Calculated properties

Formula & Symmetry & System & measured & Functional & Remark & Result \\
\hline
Mg$_3$Ir$_2$RuIn$_3$ & P$\bar{6}$2m, #189 & - & - & HSE06 & - & enthalpy of formation -0.2 eV/atom \\
ordered PbSe$_{0.8}$Te$_{0.2}$ & R$\bar{3}$m, #166 & - & - & PBEsol & - & V/N 29 Å³ per atom \\
ScHgZnAl & F-43m & - & - & HSE06 & - & isotropic shear modulus μ (Hill approximation) 5.17 GPa; Young's modulus (Voigt–Reuss–Hill average) 15.17 GPa; c$_{11}$ 81.49 GPa; c$_{12}$ 80.33 GPa; c$_{44}$ 14.55 GPa; Poisson's ratio (Voigt–Reuss–Hill average) 0.469 \\
Sn6SSeTe4 & P3m1 & on the lattice of Ge6SSeTe4 & - & vdW-DF-cx & doubtful & density of states within about 0.4 eV of the Fermi energy 0.170 states/eV per atom \\
BiSbO$_4$ & I4$_1$/a, #88 & - & BiSbO4 (C2/c): highest zone-centre phonon = 783 cm⁻¹ (powder, Raman) & SG4 & without LO-TO splitting & maximum zone-center phonon frequency (no LO-TO splitting) 690 cm^-1 \\
ZnTe & P6$_3$/mmc, #194 & - & ZnTe (F-43m): volume = 28.08 Å³/atom (diffraction) & r2SCAN & - & V/N 24 Å³ per atom \\
Hf$_2$GaC & P6$_3$/mmc, #194 & - & - & PBEsol & - & V/N 16 Å³ per atom \\
CaAgBi & F$\bar{4}$3m, #216 & - & - & HSE06 & - & calculated bandgap energy 0.0 eV \\